First-principles data

In experiments on CdSiAs2 (I-42d), a = 5.884, c = 10.882 Å (chalcopyrite, 298 K). When chalcopyrite cadmium silicon arsenide (space group I-42d, No. 122) is calculated with r2SCAN-L, the cell parameter a is 5.945 Å and the unit-cell edge length c is 10.943 Å.
When hexagonal MnPtGa (space group P63/mmc) is calculated with revPBE, the ΔEf is -0.5 eV/atom.
As measured, Ba2BiInSe5 (Cmc21) has a band gap of 1.4 eV. We ran revPBE+D3 on Ba2BiInSe5 (space group Cmc21) and found that its theoretical energy band gap is 1.1 eV.
We ran optB86b-vdW on Ni2Sc (space group Fd-3m, No. 227) and found that its net spin moment is 0.0 μB/atom.
When tetragonal Mn2B (space group I4/mcm) is calculated with GGA-PBEsol, the spin magnetic moment of Mn is 0.56 Bohr magnetons.
In experiments on FeSe (P4/nmm), a = 3.769, c = 5.516 Å (powder, 300 K, synchrotron X-ray diffraction). When beta-iron selenide (space group P4/nmm, No. 129) is calculated with vdW-DF2, the cell parameter a is 3.888 Å and the unit-cell edge length c is 5.923 Å.
We ran r2SCAN+D4 on C-type gadolinium oxide and found that its net spin moment is 0.0 μB/atom.
We ran RPBE on Sr2CuO2Cl2 (strontium copper oxychloride) (space group I4/mmm, No. 139) (remark: it relaxed far from the starting structure) and found that its net spin moment is 0.0 μB/atom.
Measurements on W (Im-3m) find a volume of 15.85 Å³/atom (diffraction). When W (tungsten) is calculated with AM05, the V/N is 16 A^3/atom.
In the lab, Na2In2SiS6 (Cc) shows a volume of 24.43 Å³/atom (293 K, diffraction). We ran RPBE on Na2In2SiS6 (space group Cc) and found that its V/N is 28 A^3/atom.
Experimentally, K2Si2O5 (Cc) has a volume of 15.15 Å³/atom (150 K, diffraction). When K2Si2O5 (potassium disilicate) (space group Cc, No. 9) is calculated with r2SCANh, the V/N is 15 A^3/atom.
In experiments on SmPO4 (P21/c), the formation enthalpy is -3.396 eV/atom (monazite, powder, 298.15 K, high temperature drop solution calorimetry). We ran HSE06+D3 on SmPO4 (space group P21/c) and found that its ΔEf is -3.2 eV/atom.
Measurements on Ca3Al2Si3O12 (Ia-3d) find a volume of 10.38 Å³/atom (205 K, diffraction). When Ca3Al2Si3O12 (space group Ia-3d) is calculated with HSEsol, the V/N is 10 A^3/atom.
We ran LDA on columbite-(Mn) (manganese niobate) and found that its ΔEf is -2.7 eV/atom.
We ran GGA-PBE on EuF3 (space group Pnma) and found that its spin magnetic moment of Eu is 5.95 Bohr magnetons.
We ran PBE0 on GaCl3 (gallium trichloride) (space group C2/m, No. 12) and found that its theoretical energy band gap is 6.6 eV.